DFT results

| Crystal | Space group | Case | Method | Remark | Net moment [μB/atom] | measured |
|---|---|---|---|---|---|---|
| BaCoSO | Cmcm | spins alternating (100) planes | PBEsol | - | 0.00 | - |
| tetragonal Ni2 Pd1 | I4/mmm | spins alternating (110) planes | WC | - | 0.00 | - |
| Y3Co2Ge2 | Pbcm | - | PBE | - | 0.00 | - |
| tetragonal Co1 Mn1 Ni3 Pd3 | P-4m2 | - | PBEsol | - | 1.07 | - |
| Fe2SO4 | P21/c | - | r2SCAN | - | 0.00 | - |
| rhombohedral Co1 Rh1 | R-3m | - | PBEsol | doubtful | 1.06 | - |
| rhombohedral Fe1 Ni1 | R-3m | - | r2SCAN | - | 1.71 | Fe0.5Ni0.5 (alloy, Fm-3m): saturation moment per atom 1.69 μB (experimental value quoted from Swartzendruber et al.) |
| cubic Al3 N1 V1 | Pm-3m | - | revPBE | - | 0.20 | - |
| KNb2VO8 | Pmmn | - | r2SCAN | - | 0.00 | - |
| tetragonal Co1 Mn1 Pd3 Pt3 | P-4m2 | on the lattice of MnCoPt3Ni3 | r2SCAN | - | 1.00 | - |
| hexagonal As1 Fe1 | P6$_{3}$/mmc | - | PBE | not the ground state | 0.52 | - |
| trigonal Eu1 N2 Sn1 | P3m1 | - | r2SCAN | - | 1.65 | - |
| orthorhombic Co7 Ni1 | Pmm2 | +1.5% biaxial strain in the (001) plane, other dimensions held | LDA | - | 1.55 | - |
| tetragonal Fe2 Pt1 | I4/mmm | - | PBE | - | 2.01 | - |
| hexagonal Cu2 Ni1 Se3 | P-6m2 | at 1.5 GPa | HSE06 | doubtful | 0.25 | - |
| tetragonal Co1 Fe2 Mn1 | P4/mmm | - | revTPSS | - | 1.93 | - |